Simulation summary

Hf₃TiAuZn (Cm) was studied in DFT (PBEsol), where its density equals 12.62 g/cm³, its mean distance to the nearest neighbour equals 2.823 Å, its lattice constant a equals 11.51 Å, its lattice constant b equals 3.156 Å, its lattice constant c equals 6.357 Å and its β of the conventional cell equals 105.4 °.

The (010) face of W₂MoCrN₄ (Cm) (7.1 Å thick layer) was studied in r2SCAN meta-GGA, where its density of states within about 0.2 eV of the Fermi level equals 0.403 states/eV per atom, its spin polarisation near the Fermi level equals 13.92 % and its largest spin moment on one atom equals 1.914 μB.

A neutral Sn vacancy (next to 5 S and 1 Se) in Sn2S3Se (Imm2) (24-atom cell, from the pure elements) was studied in PBEsol+D3(BJ) (remark: doubtful: it includes the strain energy of another functional's geometry), where its defect formation energy equals 3.50 eV.

Within HSE06 hybrid DFT, a freestanding sheet of PtS₂ (P3̄m1) (4-layer stack) is found to have an electron affinity of 4.82 eV.

Within DFT (PBE), a neutral Hf vacancy in HfN (P6₃/mmc) (biaxially strained by +1% in the (0001) plane, cell of 36 atoms) is found to have a density of states within about 0.4 eV of the Fermi level of 0.236 states/eV per atom.

ordered Hf₀.₅Zr₀.₅N (I4₁/amd) was studied in PET-OMat-S (machine-learned potential), where its volume equals 11.9 Å³ per atom.

Within HSE06@PBE, the (010) face of baddeleyite-type HfO₂ (5.2 Å thick layer) is found to have a calculated band gap of 3.43 eV. Experiment gives bulk HfO2 (monoclinic, P21/c) a band gap of 5.8 eV.

A (010) film of PbBi (about 13 Å thick (on the ordered crystal's own axes), with In for the outermost Pb) was studied in DFT (PBE), where its density of states within about 0.2 eV of the Fermi level equals 0.494 states/eV per atom.

Within optB86b-vdW, the (100) face of ε-Ti₂N (P4₂/mnm) (12.4 Å thick layer) is found to have a work function of 3.49 eV.

Neutral antisite Pt on the Mo sublattice in MoPt₂ (Immm) (27-atom host supercell) was studied in r2SCAN meta-GGA, where its mean outward shift of the defect site's first shell of neighbours equals 0.036 Å and its largest shift of a host atom equals 0.071 Å.

Within r2SCAN meta-GGA, SrMg₂Ag (P4/mmm) is found to have a calculated band gap of 0.00 eV.

Within revTPSS, neutral interstitial H in MnB₂ (P6/mmm) (24-atom host supercell) is found to have a density of states within about 0.4 eV of the Fermi level of 0.272 states/eV per atom, a spin polarisation near the Fermi level of 4.91 %, a net spin moment of the cell of 0.131 μB and a largest spin moment on one atom of 2.281 μB.

CdTe was studied in PBE+D3(BJ), where its shear modulus (Hill average) equals 11.09 GPa, its Young's modulus (Hill average) equals 30.78 GPa, its elastic constant C11 equals 54.28 GPa, its elastic constant C44 equals 16.28 GPa, its transverse speed of sound in a polycrystal equals 1.379 km/s and its elastic Debye temperature equals 143.0 K. Experimentally, it has a shear modulus of 14.2 GPa, a Young's modulus of 38.1 GPa (literature aggregate value), a C11 of 53.51 GPa (zincblende, 298 K), a C44 of 20.44 GPa (zincblende, 300 K), a transverse speed of sound of 1.7 km/s (zincblende, 300 K) and a Debye temperature of 160 K (zincblende, calorimetric, low-temperature limit).

Within DFT (PBEsol), W₂TeMoO₁₂ (Pmmm) is found to have a density of 5.944 g/cm³, a mean distance to the nearest neighbour of 1.895 Å, a lattice constant a of 3.798 Å, a lattice constant b of 7.588 Å, a lattice constant c of 7.593 Å and a mean distance from W to its 6 nearest neighbours of 1.899 Å.

The (010) face of ordered Sc₀.₅Al₀.₅N (Pna2₁) (3.4 Å thick layer) was studied in DFT-LDA, where its electron affinity equals 2.18 eV.

Within DFT (PBEsol), a neutral Cu vacancy in IrCu (P4/mmm) (32-atom host supercell) is found to have a density of states within about 0.4 eV of the Fermi level of 1.370 states/eV per atom.

The (110) face of IrCoAl₂ (P4/mmm) (6.2 Å thick layer) was studied in DFT (PBE) (remark: doubtful: it includes the strain energy of another functional's geometry), where its surface energy equals 2.13 J/m².

Within DFT (PBE), the (112̄0) face of δ-WN (P6̄m2) (7.1 Å thick layer) is found to have a density of states within about 0.2 eV of the Fermi level of 0.597 states/eV per atom.

A neutral Se vacancy (next to 3 Bi and 3 Sb) in a sheet of Bi2Sb2Se3Te3 (20-atom cell) was studied in DFT (PBE), where its electron affinity equals 4.61 eV.

Within DFT (PBEsol), HfTaC2 (R-3m) is found to have a lattice constant a of 3.189 Å and a lattice constant c of 15.69 Å.

Within PBE0@PBE, a freestanding sheet of ordered ZrS₀.₅Se₁.₅ (Cm) (thickness 1 layer) is found to have an ionization potential of 6.57 eV.

Within WC, a neutral Ge-on-Si antisite (site 7 of 13) in GeSi13 (R3m) (42-atom cell, Si-rich) (remark: doubtful: it includes the strain energy of another functional's geometry) is found to have a defect formation energy of -0.03 eV.

ZnInAl₃ (P1̄) was studied in r2SCAN meta-GGA, where its density of states within about 0.4 eV of the Fermi level equals 0.369 states/eV per atom.

Within PET-OMat-S (machine-learned potential), MnAuZn₂ (P4/mmm) is found to have an elastic constant C44 of 52.35 GPa, a Poisson's ratio (Hill average) of 0.333, a longitudinal speed of sound in a polycrystal of 3.756 km/s, a transverse speed of sound in a polycrystal of 1.882 km/s and an elastic Debye temperature of 255.2 K.

The (100) surface of NiPdGe2 (Pmn21) (3.5 Å film) was studied in r2SCAN meta-GGA, where its surface energy equals 1.15 J/m².

Within PBE+D3(BJ), ZrI4 (P2/c) is found to have an energy of formation of -1.25 eV per atom. Experimentally, ZrI4 (phase not stated) has a formation enthalpy of -481.6 kJ/mol, or -0.9983 eV/atom (298 K).

Within GW (G₀W₀@PBE), In₂Ga₂P₃As (Amm2) is found to have a calculated band gap of 1.25 eV.

Within HSE06@PBE, BaGa₂As₂ (P2₁/c) is found to have a calculated smallest direct gap of 1.785 eV.

The (100) face of CoZrP₂ (P4/nmm) (3.6 Å thick layer) was studied in DFT (PBE), where its work function equals 4.45 eV.

MnFeSe₂ (P4̄m2) was studied in rev-vdW-DF2, where its energy of formation equals -0.29 eV per atom.

Within MACE-MPA-0 (machine-learned potential), chalcopyrite CuInS₂ is found to have a volume of 21.9 Å³ per atom. In experiments on it, the volume is 21.22 Å³/atom (diffraction).

Within PBE+D3(BJ), a neutral Te vacancy in In₄TeSeS₂ (P3m1) (supercell size: 32 atoms, reference: pure elements) is found to have a defect formation energy of 1.30 eV.